Crystal; Symmetry; Case; Method; Result; measured
LiMg5NiScO8; P4/mmm; -; r2SCAN+U; volume per atom 9.4 Å³/atom; -
Au2K2Te4Ti; No. 132; -; HSE06 hybrid DFT; calculated E_gap 1.12 eV; -
Al7Cu4GaNi4; No. 99; -; r2SCAN meta-GGA; volume per atom 12.3 Å³/atom; -
As4Ga3LiZn; No. 111; -; r2SCAN meta-GGA; "G 47 GPa; elastic modulus (E) 114 GPa"; -
Cs2O12Te3Zr; No. 212; -; r2SCAN meta-GGA; "density ρ 5.56 g/cm3; signed distance to the hull of all other phases (positive above) 11 meV atom⁻¹; cohesive energy 4.44 eV/atom"; -
(01-12) CuLuO2 surface; No. 166; -; r2SCAN meta-GGA; VBM depth below vacuum 4.70 eV; -
Cu5Sb2; Ibam; (110) surface, slab: large; r2SCAN meta-GGA; "H adsorption energy (r2SCAN) -0.31 eV; ΔE_ads(CO) at the r²SCAN level -0.94 eV; atomic hydrogen adsorption energy minus CO adsorption energy from the r²SCAN meta-GGA 0.63 eV"; -
CdZn19Sn20N40; P1; -; HSE06 hybrid DFT; volume per atom 13.6 Å³/atom; -
C17SnZr18; No. 162; -; r2SCAN meta-GGA; calculated E_gap 0.00 eV; -
AgGe2InO6; No. 15; -; HSE06 hybrid DFT; magnetic moment 0.00 μB/atom; -
β-Mg3As2; P-3m1; -; r2SCAN meta-GGA; volume per atom 21.1 Å³/atom; Mg3As2 (Pn-3m): volume 22.70 Å³/atom (diffraction)
BFe3Pt; No. 221; -; r2SCAN meta-GGA; "density ρ 10.41 g/cm3; signed distance to the hull of all other phases (positive above) 325 meV atom⁻¹; cohesive energy 5.13 eV/atom; DOS at EF 0.68 per eV per atom"; -